Calculated properties

formula; symmetry; system; experimental value; theory; atomic volume [Å³/atom]
BaMgAg intermetallic; P4/nmm; -; -; HSE12s; 33
MgZrAuAg intermetallic; F-43m; -; -; SevenNet-0 (machine-learned potential); 19
MoN2; P-6m2; -2% biaxial strain in the (0001) plane; -; rVV10; 9
Ge3Si5; P-4m2; (110) plane strained biaxially by +2.4%; -; PET-OMat-S (machine-learned potential); 22
Cd2Sn3O8; C2/m; -; -; HSE06; 14
dilithium peroxide; P4_2/mnm; (001) plane strained biaxially by -1%; unstrained LiO (P63/mmc): volume = 8.47 Å³/atom (diffraction); r2SCAN; 9
MnGa intermetallic; Cmcm; -; -; SCAN+rVV10; 14
TaNb2Pt3Al6 intermetallic; Cmmm; -; -; PBEsol; 15
Al7As2Sb5; R3m; -1% uniaxial strain along [11-20]; -; PET-OMAD-S (machine-learned potential); 27
Na2CaPbCl6 (sodium calcium lead chloride); R3; -; -; r2SCAN+rVV10; 27
K2SrSnTe4 (potassium strontium tin telluride); I-42m; -; -; MS1; 38
La2PdCu; P4/mmm; -; -; r2SCAN; 24
LaCo2Ge2; I4/mmm; -; -; HSE06; 17
L12 Au3Ni; Pm-3m; -; -; EAM (force field); 16
ZrCoGe2Si2; R3m; -; -; r2SCAN; 16
MgHg4Se4Te; I-4m2; (001) plane strained biaxially by +1.2%; -; PET-OMat-S (machine-learned potential); 31
YCuOS; R-3m; -; -; r2SCAN; 15
HgZnSe2; P-4m2; at 4.5 GPa; -; Stillinger-Weber (force field); 24
CaAg2Si2 (calcium silver silicide); I4/mmm; -; -; HSE06; 19
Hf3VCN2; I4mm; -; -; HSE06; 13
BaTiNb2O8 (barium titanium niobium oxide); P-3m1; under uniaxial strain of -3% in the [11-20] direction; -; PBEsol; 17
Hf2GeN; P6_3/mmc; -; -; LDA; 15
Ta3W intermetallic; Cmcm; -; -; r2SCAN+rVV10; 17
LaZn2Ga3; P6/mmm; -; -; HSE06; 19
AgTl2AsTe2; I-4m2; -; -; HSE12s; 34
zircon-type BNbO4; -; -; volume = 8.81 Å³/atom (diffraction); r2SCAN; 9
In5As3SO2; Pmm2; -; -; PBEsol; 26
vanadium(II) selenide; Pnma; -; VSe (P63/mmc): volume = 16.59 Å³/atom (diffraction); AM05; 15
Ca2O2Cl3; C2/m; -; -; SevenNet-l3i5 (machine-learned potential); 23
BaCd2S3 (barium cadmium sulfide); Immm; -; -; PBEsol; 24
Sr4Au2AsP; P2/m; -; -; r2SCAN; 32
CsRbK2I4; P2/m; -; -; PBEsol; 47